| Compound | Space group | System | Method | Remark | Result | observed |
|---|---|---|---|---|---|---|
| elpasolite Rb$_2$NaFeF$_6$ | - | - | PBE+U | - | volume 16.0 Å³ per atom | volume 15.15 Å³/atom (293 K, diffraction) |
| NiPt$_6$Si | P4/mmm, No. 123 | - | SevenNet-0 (machine-learned potential) | - | volume 14.7 Å³ per atom | - |
| Nb$_2$AlC MAX phase | - | pressurized to 3 GPa | LDA | - | density of states within about 0.2 eV of the Fermi level 0.399 states/eV per atom | - |
| WMoSeTe$_3$ | P3m1, No. 156 | ε$_{biax}$ = -0.5% in the (0001) plane | rev-vdW-DF2 | - | mean electron effective mass 0.48 electron masses | - |
| tetragonal LaOF | P4/nmm, No. 129 | uniaxial strain ∥ [110]: -3.6% | MACE-MPA-0 (machine-learned potential) | - | energy relative to the unstrained cell 11.40 meV/atom; uniaxial stress, positive in tension -6.206 GPa | - |
| BaSr$_2$P$_2$O$_8$ | R$\bar{3}$m, No. 166 | ε$_{biax}$ = +4.5% in the (0001) plane | RPBE | - | mean electron effective mass 0.43 electron masses | - |
| InGaP2 | P3m1 | +1.6% biaxial strain in the (0001) plane | PBE | - | energy relative to the unstrained cell 5.134 meV/atom; mean in-plane stress, positive in tension 2.193 GPa | - |
| GeBiInTe$_4$ | - | 2D sheet | LDA | doubtful | electron affinity 5.11 eV | - |
| CuAlAsCl | R3m, No. 160 | ε$_{biax}$ = +2.4% in the (0001) plane | PBEsol | - | mean electron effective mass 0.18 electron masses | - |
| NbMoTe4 | - | sheet | PBEsol | - | mean distance to the nearest neighbour 2.727 Å; height between the outermost atoms 3.826 Å; lattice constant a 3.531 Å; lattice constant b 6.098 Å; mean distance from the Nb site to its 6 nearest neighbours 2.775 Å | - |
| InF$_3$ | Pm$\bar{3}$m, No. 221 | in the ScF$_3$ lattice | GW (G0W0@PBE) | - | computed band gap 8.35 eV | unstrained InF3 (R-3c): band gap 8.2 eV |
| 2H delafossite CuGaO$_2$ | - | ε$_{biax}$ = +1% in the (11$\bar{2}$0) plane | PET-OMAD-S (machine-learned potential) | - | volume 11.0 Å³ per atom | unstrained CuGaO2 (R-3m): volume 11.32 Å³/atom (diffraction) |
| In$_4$AsN$_3$ | P$\bar{4}$3m, No. 215 | uniaxial strain ∥ [001]: +1.5% | LDA | - | volume 18.0 Å³ per atom | - |
| TiSiO$_4$ | C2, No. 5 | - | MACE-MPA-0+D3(BJ) (machine-learned potential) | without LO-TO splitting | highest zone-center phonon frequency 1068 cm⁻¹ | - |
| Al6P5As | P3m1 | +2% biaxial strain in the (0001) plane | GW (G0W0@PBE) | - | computed smallest direct gap 2.937 eV | - |
| Zr$_3$In$_2$Ga$_3$ | P$\bar{6}$m2, No. 187 | - | PET-OMat-S (machine-learned potential) | - | elastic constant C44 37.84 GPa | - |
| Sr$_2$LaNbO$_6$ | P4/mmm, No. 123 | - | PBE | - | density 5.090 g/cm³; mean distance to the nearest neighbour 2.268 Å; lattice constant a 4.349 Å; lattice constant c 8.678 Å; mean distance from the La site to its 6 nearest neighbours 2.262 Å | - |
| Sn$_3$CO$_8$ | C2, No. 5 | - | r²SCAN | doubtful: it includes the strain energy of another functional's geometry | formation energy -1.50 eV per atom | - |
| Y$_3$GaAlN$_5$ | Cm, No. 8 | - | LDA | - | computed smallest direct gap 1.299 eV | - |
| Ba$_3$HfSn$_2$O$_9$ | P4/mmm, No. 123 | uniaxial strain ∥ [110]: +0.5% | PBEsol | - | mean transverse strain -0.121 % | - |
| HfTiO$_4$ | Pmn2$_1$, No. 31 | ε$_{biax}$ = +0.75% in the (001) plane | PBEsol | - | computed band gap 3.39 eV | HfTiO4 (orthorhombic, Pbcn): optical gap 3.42 eV (film, annealed, indirect allowed transition, XPS Hf:Ti 0.38:0.62, optical absorption) |
| SrPbSn$_2$O$_6$ | I$\bar{4}$2m, No. 121 | uniaxial [110] strain of -1.5%, laterally clamped | PBE | - | mean distance to the nearest neighbour 2.180 Å; shortest distance from Sn to its first shell of neighbours 2.058 Å; longest distance from Sn to its first shell of neighbours 2.096 Å | - |
| YGaAlN3 | P3m1 | - | PBE0 | - | computed band gap 2.84 eV | - |
| LaCN$_2$Cl | P2$_1$/m, No. 11 | - | optB88-vdW | doubtful | mean electron effective mass 2.62 electron masses | - |
| Sb$_8$Te$_9$ | R$\bar{3}$m, No. 166 | uniaxial strain ∥ [11$\bar{2}$0]: -1% | revPBE+D3(BJ) | - | energy relative to the unstrained cell 0.394 meV/atom; uniaxial stress, positive in tension -0.455 GPa | - |
| Y2ZnSe4 | Fd-3m | - | PBEsol | - | lattice constant a 11.35 Å; density 5.074 g/cm³; mean distance to the nearest neighbour 2.578 Å | - |
| CuPt-ordered GaAlAs$_2$ | - | uniaxial strain ∥ [0001]: -1.5% | GFN1-xTB (tight binding) | - | energy relative to the unstrained cell 1.502 meV/atom; uniaxial stress, positive in tension -1.416 GPa | - |
| RuNiSi$_4$ | P4/mmm, No. 123 | ε$_{biax}$ = +3% in the (110) plane | PBE | - | computed band gap 0.00 eV | - |
| alpha-LiAlO2 | R-3m | +1.6% uniaxial strain along [1-100] | HSE06@PBE | - | computed smallest direct gap 7.857 eV | - |
| CoCu | Cm | - | PW91 | - | net magnetic moment 0.76 μB per atom | - |
| SnPbS$_2$ | P4/mmm, No. 123 | - | PBE | - | volume 26.5 Å³ per atom | - |
| Ca$_2$InTaO$_6$ | P4/mmm, No. 123 | - | r²SCAN+rVV10 | - | lowest optical phonon at the zone centre (negative if imaginary) -155.8 cm⁻¹ | - |